Simulation summary

compound  space group  case  experiment  functional  remark  result
TaTiBa₂O₆  #123  +3.38% shear strain between [100] and [001]  -  r²SCAN  -  density of states within about 0.2 eV of the Fermi level 0.232 states/eV per atom; energy relative to the unstrained cell 5.043 meV/atom; shear stress 3.631 GPa
ordered Sn₀.₁₂₅Si₀.₈₇₅  #6  -0.5% biaxial strain in the (001) plane  -  GGA-PBE  -  longest distance from Sn to its first shell of neighbours 2.590 Å; strain normal to the (001) plane 0.364 %
4H-Ge  P63/mmc  +2% biaxial strain in the (0001) plane  unstrained Ge (Fd-3m): volume 22.63 Å³/atom (diffraction)  PET-OMAD-S (machine-learned potential)  -  volume 23.5 Å³/atom
TaVN2  P-6  at 1.5 GPa  -  GGA-PBEsol  -  density of states within about 0.4 eV of the Fermi level 0.242 states/eV per atom
ordered Mg₀.₅Zn₀.₅O  #115  -0.75% biaxial strain in the (001) plane  -  r²SCAN  without LO-TO splitting  top optical phonon 547 cm-1
CuHFCl  R3m  +2% biaxial strain in the (0001) plane, other dimensions held  -  PET-MAD-S 1.6+D3(BJ) (machine-learned potential)  -  energy relative to the unstrained cell 4.042 meV/atom; mean in-plane stress, positive in tension 1.865 GPa
TaPt₆GeSi  #174  -  -  MACE-MPA-0 (machine-learned potential)  doubtful: it relaxed to a cell whose proportions differ from the given one's by over 8%  energy of formation -0.44 eV/atom
SnCoH3  Cmcm  -  -  GGA-PBE  -  density of states within about 0.2 eV of the Fermi level 0.487 states/eV per atom
SiC  R-3m  -1.6% uniaxial strain along [11-20]  -  GGA-PBE  -  lowest optical phonon at the zone centre (negative if imaginary) 197.3 cm⁻¹
CsH₂PO₃Te  #8  -  -  MACE-MPA-0 (machine-learned potential)  -  shear modulus (Hill average) 9.08 GPa; Young's modulus (Hill average) 23.44 GPa; Poisson's ratio (Hill average) 0.290; longitudinal speed of sound in a polycrystal 2.992 km/s; transverse speed of sound in a polycrystal 1.626 km/s; elastic Debye temperature 196.9 K
ordered InP₀.₃₇₅As₀.₆₂₅  #38  -  -  GGA-PBEsol  -  lowest optical phonon at the zone centre (negative if imaginary) 45.57 cm⁻¹
GaCr₂AuO₄  #12  +1% biaxial strain in the (001) plane  -  GGA-PBEsol  not the ground state  longest distance from O to its first shell of neighbours 2.150 Å; strain normal to the (001) plane -0.972 %
AlYO₃  #74  -1% biaxial strain in the (001) plane  -  GGA-PBE  -  hole mass (harmonic mean over directions) 0.978 m_e
ordered NiGe₀.₅Si₀.₅  #25  +2.4% uniaxial strain along [100], other dimensions held  -  GGA-PBE  -  mean distance to the nearest neighbour 2.370 Å; shortest distance from Si to its first shell of neighbours 2.340 Å; longest distance from Si to its first shell of neighbours 2.801 Å
V₂MnCrO₈  #12  -0.5% biaxial strain in the (001) plane  -  GGA-PBE  -  volume 12.0 Å³/atom
VMn2AlO6  R3  -  -  GGA-PBE  not the ground state  volume 10.0 Å³/atom
theta-CuAl₂  #140  +1% biaxial strain in the (001) plane  unstrained CuAl2 (I4/mcm): volume 14.96 Å³/atom (diffraction)  GGA-PBEsol  -  volume 14.7 Å³/atom
Si5C7  Amm2  at 1.5 GPa  -  rev-vdW-DF2  -  computed band gap 0.00 eV
NbCrZrN₃  #44  -  -  GGA-PBE  -  energy of formation -1.11 eV/atom
WPbSe₄  #10  -  -  vdW-DF-cx  -  density of states within about 0.2 eV of the Fermi level 0.359 states/eV per atom
GaInBP₃  #8  -  -  HSE06@PBE  -  computed smallest direct gap 0.936 eV
Eu2ZnP2  Cmc21  -  -  PBE+U  -  net moment 2.80 μB/atom
CoRu  #12  +1.5% uniaxial strain along [010]  -  GGA-PBE  -  net moment 0.52 μB/atom
zinc-blende AlP  -  -  -  GFN1-xTB (tight binding)  -  volume 21.5 Å³/atom